Simulation summary

Formula & Space group & System & measured & Method & Remark & Result \\
\hline
ZnCd$_{2}$PbSe$_{4}$ & No. 156 & under 3 GPa & - & HSE06@PBE & - & theoretical direct band gap 1.806 eV \\
CoPt3SiGe3 & Pm & - & - & LDA & - & mean density of states in a window of roughly ±0.2 eV centred on E$_{F}$ 0.317 states/eV per atom \\
PtMn$_{2}$Fe & No. 47 & - & - & PET-OMat-S (machine-learned potential) & not the ground state; without LO-TO splitting & top zone-centre optical mode 252 1/cm \\
Ge7Si3 & R3m & +3% biaxial strain in the (0001) plane & - & PET-MAD-S 1.6 (machine-learned potential) & - & volume per atom 23.0 Å³/atom \\
BP (boron phosphide) & No. 187 & (0001) biaxial strain, ε = +1% & - & LDA & - & lowest Γ-point phonon frequency excluding acoustic modes (imaginary reported as negative) 41.15 1/cm \\
Al$_{3}$Ga$_{2}$InN$_{6}$ & No. 8 & (010) biaxial strain, ε = -2.4% & - & PET-OMat-S (machine-learned potential) & - & volume per atom 11.5 Å³/atom \\
cubic perovskite cesium cadmium fluoride & No. 221 & - & - & PBEsol & - & m$_{e}$* 0.40 m_e \\
SiO$_{2}$ (silica) & No. 40 & - & SiO2 (amorphous, fused quartz): density 2200 kg/m³ (298 K) & r2SCAN & - & unit cell dimension a 8.310 Å; b 8.810 Å; lattice constant c 4.993 Å; crystallographic density D$_{x}$ 2.184 g/cm^3; nearest-neighbor distance averaged over all atoms 1.611 Å; shortest Si–X distance (X any atom) 1.611 Å \\
MoZrS$_{4}$ & No. 187 & - & - & LDA & - & volume per atom 18.8 Å³/atom \\
cinnabar-type mercury telluride & - & (0001) biaxial strain, ε = -1% & unstrained HgTe (F-43m): band gap 0 eV (a semimetal, at an unstated temperature) & HSE06@PBE & - & theoretical bandgap 1.07 eV \\
NbTaPdSe$_{6}$ & - & 2D sheet, strained +2.4% along both in-plane axes & - & PBE & - & work function φ 5.30 eV \\
TiWO5 & Amm2 & +1.2% biaxial strain in the (001) plane & - & PET-OMAD-S (machine-learned potential) & - & volume per atom 13.1 Å³/atom \\
In$_{6}$Se$_{7}$ & No. 11 & uniaxial [100] strain of +2%, laterally clamped & - & r2SCAN & - & nearest-neighbor distance averaged over all atoms 2.732 Å; distance from selenium to the closest atom in its first coordination shell 2.656 Å; distance from Se to its farthest first-shell neighbor 3.174 Å \\
MoNb & No. 221 & - & - & PBE & - & bulk elastic modulus 217 GPa \\
Ta$_{4}$Zr$_{4}$SiCN$_{4}$ & No. 21 & - & - & PBEsol & - & enthalpy of formation -0.92 eV/atom \\
cubic BaSnO3 & Pm-3m & +1.5% uniaxial strain along [110], other dimensions held & BaSnO3 (cubic perovskite, Pm-3m): highest zone-centre phonon 723 cm⁻¹ (single crystal, LO3 mode, flux-grown, far-IR spectroscopy) & rigid-ion Morse (force field) & without LO-TO splitting & top zone-centre optical mode 659 1/cm \\